{"formula": "PdNb9S16", "sg": "P-3m1", "xc": "r2SCAN meta-GGA", "density [g/cm³]": 4.98, "energy above competing phases [meV/atom]": -3, "cohesive energy [eV/atom]": 5.45, "states at Fermi level [per eV per atom]": 0.44}
{"formula": "tetragonal Be1 Pt8 (101)", "sg": "#139", "xc": "r2SCAN meta-GGA", "surface energy [J/m2]": 1.92}
{"formula": "orthorhombic Ba1 Ga5 Y4", "sg": "#63", "case": "element: Y", "xc": "r2SCAN, with a core hole", "mean Y 3d5/2 binding energy with a core hole [eV]": 155.85, "range of the Y 3d5/2 binding energies over the sites [eV]": 0.08}
{"formula": "orthorhombic Al4 As2 Cd1 Se4", "sg": "#21", "xc": "r2SCAN+rVV10", "net magnetic moment [μB/atom]": 0.00}
{"formula": "monoclinic N12 Sc3 W1 Zr8 (001)", "sg": "#12", "xc": "r2SCAN meta-GGA", "surface energy [J/m2]": 1.42}
{"formula": "triclinic YPS", "sg": "#2", "xc": "r2SCAN+rVV10", "density [g/cm³]": 4.35, "energy above competing phases [meV/atom]": -23, "cohesive energy [eV/atom]": 7.03, "experiment": "Y2Si2O7 (phase not stated): density 4.06 g/cm³"}
{"formula": "hexagonal lanthanum sesquioxide", "sg": "#164", "xc": "HSE06 hybrid DFT", "calculated band gap [eV]": 5.29, "experiment": "band gap 5.5 eV (optical edge)"}
{"formula": "orthorhombic O5 Sc3 Tl1", "sg": "#63", "xc": "r2SCAN meta-GGA", "volume [Å³/atom]": 14.7}